At the hybrid DFT (HSE06) level, HgZnSe2 [P3m1] shows a calculated VBM–CBM gap of 0.68 eV.
At the optB88-vdW level, Ta2 Ti1 W2 [No. 8] (-3.6% [001] uniaxial strain, lateral dimensions fixed) shows a mean density of states in a window of roughly ±0.2 eV centred on E<sub>F</sub> of 1.091 states/eV per atom.
At the DFT-PBEsol level, Y2Hf2O5Se2 [I4/mmm] (at 4 GPa) shows a mean atomic volume of 16.3 Å^3/atom.
At the DFT-PBE level, Ge1 Ni1 Pd1 Si1 [No. 6] shows a mean atomic volume of 14.5 Å^3/atom.
At the DFT (LDA) level, a sheet of TiSn2S6 (+0.75% biaxial strain in its plane) shows an energy difference ΔE with respect to the unstrained lattice of 1.045 meV atom⁻¹ and a mean normal membrane stress (tension positive) of 0.666 N/m.
At the PET-OMat-S (machine-learned potential) level, disodium trisulfide (Na<sub>2</sub>S<sub>3</sub>) [No. 36] shows a mean atomic volume of 21.9 Å^3/atom.
At the DFT-PBEsol level, Ti2SiGe [Pmma] (+2% biaxial strain in the (010) plane, other dimensions held) shows a mean density of states in a window of roughly ±0.2 eV centred on E<sub>F</sub> of 0.608 states/eV per atom, an energy difference ΔE with respect to the unstrained lattice of 9.841 meV atom⁻¹ and an average in-plane normal stress (+ tensile, − compressive) of 5.160 GPa.
According to DFT-PBE, Co1 Mn1 Ni1 Pt1 [No. 47] (+1.5% (001) biaxial strain) has a unit cell dimension a of 3.736 Å, a b-axis lattice constant of 3.750 Å, a cell length c of 3.679 Å, a density of 11.85 g/cm3, a mean NN distance of 2.622 Å and a shortest center-to-vertex distance in the Ni coordination polyhedron of 2.622 Å.
According to Tersoff (force field), 4H-germanium [No. 194] (-3% (10-10) biaxial strain) (remark: without LO-TO splitting) has a highest Γ-point phonon frequency of 356 1/cm. In experiments on Ge (Fd-3m), the highest zone-centre phonon is 300 cm⁻¹ (at room temperature, by Raman spectroscopy, on intrinsic Ge).
At the SevenNet-l3i5 (machine-learned potential) level, Cu2 Pd1 Sn1 [No. 225] shows a frequency of the lowest Γ-point optical mode (negative values denote imaginary frequencies) of 78.64 1/cm.
According to DFT-PBE, hafnium indium carbide MAX phase has a mean atomic volume of 17.8 Å^3/atom.
At the MACE-MPA-0 (machine-learned potential) level, manganese disulphide (MnS<sub>2</sub>) [No. 205] shows a total energy with respect to the Pnnm structure of 35.69 meV atom⁻¹.